Computed values

At the r²SCAN+rVV10 level, the (010) surface of P2O5 (Pmn21, orthorhombic) shows an ionization potential of 9.81 eV.

At the r²SCAN+rVV10 level, the (01-18) surface of TlRb2CsAt4 (R-3m, rhombohedral) shows an ionization potential of 5.26 eV.

According to r²SCAN+rVV10, the (001) surface of C28H26O4N8S14 (P-1, triclinic) has an ionization potential of 6.22 eV.

Experiment gives SnSe (orthorhombic (GeS-type, Pnma)) an ionisation energy of 4.92 eV ((100) face, XPS secondary cut-off). According to r²SCAN+rVV10, the (100) surface of rocksalt SnSe has an ionization potential of 4.02 eV.

At the r²SCAN level, the (011) surface of BaAu2As2O8 (P-1, triclinic) shows an ionization potential of 7.45 eV.

At the r²SCAN level, the (110) surface of SrBr2 (P42/mnm, tetragonal) shows an ionization potential of 7.14 eV.

According to r²SCAN, the (0001) surface of Fr2CsAu3Bi2 (R-3m) has an ionization potential of 2.44 eV.

According to r²SCAN, the (01-1) surface of WAl6O12 (P-1, triclinic) has an ionization potential of 6.13 eV.

At the r²SCAN+rVV10 level, the (001) surface of SnMgAg2Se4 (I-42m, tetragonal) shows an ionization potential of 5.40 eV.

At the r²SCAN level, the (010) surface of LiLa4AlTiO10 (Cmc21) shows an ionization potential of 4.50 eV.

At the r²SCAN level, the (201) surface of Be2BCN (Pmmn, orthorhombic) shows an ionization potential of 4.35 eV.

According to r²SCAN, the (010) surface of Li3WO5H (P-1, triclinic) has an ionization potential of 6.85 eV.

According to r²SCAN, the (110) surface of La3Mn2N6 (I4/mmm) has an ionization potential of 3.75 eV.

According to r²SCAN, the (101) surface of AlClF4 (P21/c, monoclinic) has an ionization potential of 8.49 eV.

According to r²SCAN+rVV10, the (10-2) surface of SbAs3Te6 (P21/m, monoclinic) has an ionization potential of 4.81 eV.

At the r²SCAN level, the (101) surface of GaZnCuSe2S (C222, orthorhombic) shows an ionization potential of 5.37 eV.

According to r²SCAN, the (010) surface of orthorhombic Ti2La2O7 (Cmc21, orthorhombic) has an ionization potential of 6.75 eV.

According to r²SCAN, the (01-12) surface of Ti2NaKTe4 (P-3m1, trigonal) has an ionization potential of 3.89 eV.

According to r²SCAN+U, the (001) surface of Mo3LaBa3O12 (P-1, triclinic) has an ionization potential of 2.98 eV.

At the r²SCAN level, the (001) surface of NaNi4O8 (Cmcm) shows an ionization potential of 3.96 eV.

At the r²SCAN+rVV10 level, the (102) surface of ZnHgS2 (I-42d, tetragonal) shows an ionization potential of 6.06 eV.

According to r²SCAN, the (111) surface of TiCa2O4 (Pbam, orthorhombic) has an ionization potential of 4.79 eV.

At the r²SCAN level, the (131) surface of MoLa2O6 (Ccce, orthorhombic) shows an ionization potential of 6.33 eV.

According to r²SCAN+rVV10, the (0001) surface of Ga6Cs2Ge3Te14 (P-3m1, trigonal) has an ionization potential of 4.99 eV.